Simulation summary

r2SCAN+U+rVV10 gives V3OF11 (P-1) an electron effective mass of 17.00 electron masses.

Experiment gives CoFe0.5Al0.5 (Pm-3m) an ordered moment of 1.28 μB (film, 10 nm, for Co, 300 K, XMCD sum rules) and an ordered moment of 2.68 μB (film, 10 nm, for Fe, 300 K, XMCD sum rules). DFT-r2SCAN gives Co2FeAl (P4/mmm, no. 123) a site moments (Co) of 1.30 μB, a site moments (Fe) of 2.97 μB and a site moments (Al) of -0.10 μB.

DFT-r2SCAN gives Sc5IrAu2 (Pbam, no. 55) a formation energy of -0.80 eV per atom.

r2SCAN+rVV10 predicts that C2O3F6 (P-1) has a formation energy of -1.41 eV per atom.